{"compound": "Al3Sn (100)", "space_group": "I4/mmm", "system": "slab thickness = 6.4 Å", "method": "PET-OMAD-S (machine-learned potential)", "surface formation energy [J/m2]": 0.71}
{"compound": "Nb2CP", "space_group": "P63/mmc", "system": "Sc substituting for Nb, 1 in 16", "method": "DFT (PBEsol)", "substitution energy E_sub [eV]": -0.74}
{"compound": "Li2PtH4", "space_group": "I4/mmm", "method": "DFT (PBE)", "cell volume per atom [Å3/atom]": 9.5}
{"compound": "Mg2Cd2HgTeSe4", "space_group": "C2", "method": "DFT (PBEsol)", "formation energy from the elements [eV per atom]": -0.69}
{"compound": "LiCuIn2Se4", "space_group": "I-4", "system": "neutral copper antisite on the lithium site (CuLi), 32-atom host supercell", "lab value": "undoped LiCuIn2Se4 (alloy, I-42d): band gap = 1.5 eV", "method": "DFT (PBE)", "calculated max. energy gap near E_F [eV]": 0.359, "calculated HOMO-LUMO energy gap ΔE_HL [eV]": 0.359}
{"compound": "Bi2O2Se", "space_group": "I4/mmm", "system": "substitutional antimony impurity at the selenium site (SbSe), 1 out of 5", "method": "PBE0", "calculated max. energy gap near E_F [eV]": 0.481, "calculated HOMO-LUMO energy gap ΔE_HL [eV]": 0.000}
{"compound": "zinc-blende InSb", "space_group": "F-43m", "system": "(110) surface, 13.8 Å film", "lab value": "ionisation energy = 4.77 eV (single crystal, (110) face, 300 K, p-type, 5e14 cm-3, photoelectric emission)", "method": "optB88-vdW", "E_vac − E_VBM [eV]": 4.53}
{"compound": "Ni2InSb", "space_group": "Pmn21", "method": "vdW-DF", "remark": "doubtful: it relaxed to a cell whose proportions differ from the given one's by over 8%", "cell volume per atom [Å3/atom]": 18.5}
{"compound": "InGaAlSb3", "space_group": "Cm", "system": "(010) surface, 13.3 Å film", "method": "r2SCAN meta-GGA", "EA [eV]": 3.95}
{"compound": "ZrSeTe", "space_group": "P3m1", "system": "free-standing 2D crystal, thickness 1 layer", "method": "PBE+D3(BJ)", "cleaving energy [J/m2]": 0.49}
{"compound": "In4Sb2AsP", "space_group": "P-42m", "method": "PET-OMat-S (machine-learned potential)", "longitudinal wave speed c_L in a polycrystal [km s⁻¹]": 3.710, "transverse elastic wave velocity in the polycrystal [km s⁻¹]": 2.050, "Debye temperature Θ_D from the average sound velocity [K]": 213.9}
{"compound": "V2CSi", "space_group": "R-3m", "system": "(11-20) surface, 7.2 Å film", "method": "DFT (PBEsol)", "work function φ [eV]": 3.96}
{"compound": "ScInO3", "space_group": "R3c", "method": "MACE-MPA-0 (machine-learned potential)", "cell volume per atom [Å3/atom]": 12.6}
{"compound": "orthorhombic PtSi", "space_group": "Pnma", "system": "(001) surface, 6.0 Å film", "method": "PET-OMat-S (machine-learned potential)", "surface formation energy [J/m2]": 1.24}
{"compound": "MoWTe4", "space_group": "P-1", "system": "neutral Te vacancy (site 1 of 4), 24-atom cell, from the pure elements", "method": "rVV10", "E_f [eV]": 2.73}
{"compound": "ordered Sc0.5Al0.5N (10-10)", "space_group": "R-3m", "system": "slab thickness = 5.3 Å", "method": "DFT (PBEsol)", "E_vac − E_VBM [eV]": 4.55}
{"compound": "MgCdSn2O6", "space_group": "R3", "system": "neutral magnesium vacancy (VMg), relative to the pure elements, supercell of 40 atoms", "method": "DFT (PBE)", "E_f [eV]": 8.94}
{"compound": "B4PN3", "space_group": "Cm", "method": "DFT-LDA", "mean interatomic distance between nitrogen and its 4 nearest neighbouring atoms [Å]": 1.623, "mean interatomic distance between phosphorus and its 4 nearest neighbouring atoms [Å]": 1.810}
{"compound": "γ-TiCu", "method": "DFT (PBEsol)", "D(E) averaged from about 0.2 eV below to about 0.2 eV above E_F [states/eV per atom]": 0.598, "average Fermi velocity [10⁵ m/s]": 3.828}
{"compound": "Sr2ZrTiO6 (100)", "space_group": "I4/m", "system": "slab thickness = 5.6 Å", "method": "LDA+U", "remark": "doubtful: it includes the strain energy of another functional's geometry", "surface formation energy [J/m2]": 1.44}
{"compound": "ordered W0.5Mo0.5O3", "space_group": "P4mm", "system": "substitutional hydrogen impurity at the oxygen site (HO) (next to 1 Mo), 1 out of 24", "method": "DFT (PBE)", "remark": "doubtful: it includes the strain energy of another functional's geometry", "substitution energy E_sub [eV]": 2.61}
{"compound": "ordered Sc0.875Al0.125N", "space_group": "C2/m", "system": "neutral nitrogen vacancy (VN) (site 3 of 4), relative to the pure elements, supercell of 32 atoms", "method": "DFT (PBEsol)", "remark": "doubtful", "E_f [eV]": 3.57}
{"compound": "ZrTi3O8", "space_group": "Cmmm", "system": "neutral Zr-on-Ti antisite (site 1 of 2), 24-atom cell", "method": "r2SCAN meta-GGA", "average outward displacement of the defect's nearest neighbors [Å]": 0.096, "largest atomic shift in the host crystal [Å]": 0.127}
{"compound": "spinel MgGa2O4", "space_group": "Fd-3m", "method": "PBE+D3(BJ)", "formation energy from the elements [eV per atom]": -2.21}
{"compound": "Li2CuO2", "space_group": "Immm", "lab value": "volume = 9.85 Å³/atom (diffraction)", "method": "DFT-LDA", "cell volume per atom [Å3/atom]": 9.3}
{"compound": "CoNiCu", "space_group": "I4mm", "method": "DFT (PBE)", "a-axis length [Å]": 2.504, "c-axis length [Å]": 10.77, "theoretical density [g/cm3]": 8.911, "⟨d_NN⟩ [Å]": 2.465, "minimum interatomic distance [Å]": 2.445}
{"compound": "BaZrO3", "space_group": "P4/mmm", "system": "neutral oxygen vacancy (VO) (site 1 of 2), (001) biaxial strain ε = +1.5%, 30-atom cell, relative to the pure elements", "method": "SevenNet-0 (machine-learned potential)", "E_f [eV]": 6.31}
{"compound": "InAlPAs", "space_group": "R3m", "system": "substitutional magnesium impurity at the indium site (MgIn), at a (0001) biaxial strain of -1.5% (ordered structure's axes), site fraction 1/7", "method": "DFT (PBEsol)", "a-axis length [Å]": 4.014, "c-axis length [Å]": 20.34, "doped-site bond distance d_avg, averaged over the 4 nearest neighbours [Å]": 2.515, "per-atom volume change ΔV/V_0 [%]": 0.436}
{"compound": "Ga3Te4", "space_group": "I41/amd", "system": "substitutional aluminum impurity at the gallium site (AlGa) (6-fold site), 1 out of 12", "method": "DFT (PBE)", "substitution energy E_sub [eV]": -0.52}
{"compound": "YSc2Al2N5", "space_group": "C2/m", "system": "neutral scandium vacancy (VSc), 30-atom host supercell", "method": "DFT (PBE)", "average outward displacement of the defect's nearest neighbors [Å]": 0.142, "largest atomic shift in the host crystal [Å]": 0.234}
{"compound": "ordered Ge0.5Sn0.5O2", "space_group": "Cmmm", "method": "DFT (PBE)", "remark": "doubtful", "average high-frequency dielectric constant": 4.884, "zero-frequency electronic refractive index (directional average)": 2.210}
{"compound": "Zr5Al2C3", "space_group": "C2/m", "system": "B substituting for C (site 2 of 2), 1 in 9", "method": "DFT (PBEsol)", "a-axis length [Å]": 5.734, "unit-cell parameter b [Å]": 3.311, "c-axis length [Å]": 17.32, "doped-site bond distance d_avg, averaged over the 6 nearest neighbours [Å]": 2.333, "per-atom volume change ΔV/V_0 [%]": 0.920}